Computed values

Experiment gives unstrained SnO2 (rutile, P42/mnm) a highest zone-centre phonon of 776 cm⁻¹ (single crystal, B2g, Raman).
Q: What does optB88-vdW give for rutile tin(IV) oxide (ε_[001] = -0.8%, uniaxial) (remark: without LO-TO splitting)?
A: The ω_max(Γ) is 704 1/cm.

Task: estimate the DFT (PBEsol) result for tetragonal InN2Sc [P-4m2] (remark: without LO-TO splitting).
Answer: ω_max(Γ) 588 1/cm

Q: What does AM05 give for a free-standing 2D crystal of Ga2SSe (remark: without LO-TO splitting)?
A: The ω_max(Γ) is 339 1/cm.

Q: What does DFT (PBE) give for cubic LaSe (lanthanum monoselenide) [Fm-3m] (in the unit cell of LaTe) (remark: without LO-TO splitting)?
A: The ω_max(Γ) is 119 1/cm.

Task: estimate the PET-OMAD-S (machine-learned potential) result for orthorhombic AlN4ScY2 [Pmm2] (remark: without LO-TO splitting).
Answer: ω_max(Γ) 653 1/cm

Task: estimate the PET-OMat-S (machine-learned potential) result for hexagonal Cu2MgO4Ti [P-6m2] (remark: without LO-TO splitting).
Answer: ω_max(Γ) 506 1/cm

When unstrained SiC (3C (zinc blende), F-43m) is measured, the highest zone-centre phonon is 797.5 cm⁻¹ (292 K, FTIR reflectance).
Task: estimate the SCAN result for beta-carborundum (ε_[001] = -1%, uniaxial) (remark: without LO-TO splitting).
Answer: ω_max(Γ) 795 1/cm

Task: estimate the DFT (r2SCAN) result for orthorhombic CdK2Sb2Sr [Pmc21] (remark: without LO-TO splitting).
Answer: ω_max(Γ) 153 1/cm